{"formula": "Mg₂ScWO₆", "sg": "P1", "xc": "r2SCAN+U", "calculated smallest valence-to-conduction band separation at the same k-point [eV]": 1.81, "calculated E_g (with SOC) [eV]": 1.67}
{"formula": "C7H10ClN", "sg": "Pca21", "xc": "r2SCAN+rVV10", "calculated smallest valence-to-conduction band separation at the same k-point [eV]": 4.53}
{"formula": "KCa4(BO3)3", "sg": "Ama2", "xc": "hybrid DFT (HSE06)", "calculated smallest valence-to-conduction band separation at the same k-point [eV]": 6.51, "calculated E_g (with SOC) [eV]": 6.49}
{"formula": "Lu₃U₂O₁₀", "sg": "C2/m", "xc": "hybrid DFT (HSE06)", "calculated smallest valence-to-conduction band separation at the same k-point [eV]": 1.76}
{"formula": "AgSiF₆", "sg": "P1̄", "xc": "hybrid DFT (HSE06)", "calculated smallest valence-to-conduction band separation at the same k-point [eV]": 2.99}
{"formula": "Ca₂CeThN₄", "sg": "P2/m", "xc": "hybrid DFT (HSE06)", "calculated smallest valence-to-conduction band separation at the same k-point [eV]": 2.20, "calculated E_g (with SOC) [eV]": 1.95, "calculated direct band gap with SOC [eV]": 1.95}
{"formula": "TlBi(CO3)2", "sg": "C2/c", "xc": "DFT (r2SCAN)", "calculated smallest valence-to-conduction band separation at the same k-point [eV]": 4.26, "calculated E_g (with SOC) [eV]": 3.43}
{"formula": "SrU₂S₆", "sg": "P3̄1m", "xc": "hybrid DFT (HSE06)", "calculated smallest valence-to-conduction band separation at the same k-point [eV]": 2.44}
{"formula": "LuTaO₄ (lutetium tantalate)", "sg": "I4₁/a", "xc": "hybrid DFT (HSE06)", "calculated smallest valence-to-conduction band separation at the same k-point [eV]": 6.16, "calculated E_g (with SOC) [eV]": 6.03, "calculated direct band gap with SOC [eV]": 6.14}
{"formula": "CaHf(PO₄)₂", "sg": "P3̄m1", "xc": "DFT (r2SCAN)", "calculated smallest valence-to-conduction band separation at the same k-point [eV]": 4.71, "calculated E_g (with SOC) [eV]": 4.61}
{"formula": "La₃EuHf₄O₁₄", "sg": "R3̄m", "xc": "hybrid DFT (HSE06)", "calculated smallest valence-to-conduction band separation at the same k-point [eV]": 2.95}
{"formula": "β-NaLiSO4", "sg": "P31c", "xc": "DFT (r2SCAN)", "calculated smallest valence-to-conduction band separation at the same k-point [eV]": 6.51}
{"formula": "Fe₅(PO₄)₄", "sg": "P1̄", "xc": "r2SCAN+U", "calculated smallest valence-to-conduction band separation at the same k-point [eV]": 1.12}
{"formula": "Ca₂BN₂Cl", "sg": "R3̄m", "experimental value": "Ca2BN2Cl (Pnma): band gap 3.99 eV (powder, diffuse reflectance)", "xc": "DFT (r2SCAN)", "calculated smallest valence-to-conduction band separation at the same k-point [eV]": 3.87}
{"formula": "cobalt metasilicate orthopyroxene", "xc": "r2SCAN+U", "calculated smallest valence-to-conduction band separation at the same k-point [eV]": 3.33}
{"formula": "CaEu(OH)₂I₂", "sg": "Cm", "xc": "hybrid DFT (HSE06)", "calculated smallest valence-to-conduction band separation at the same k-point [eV]": 2.91, "calculated E_g (with SOC) [eV]": 2.57}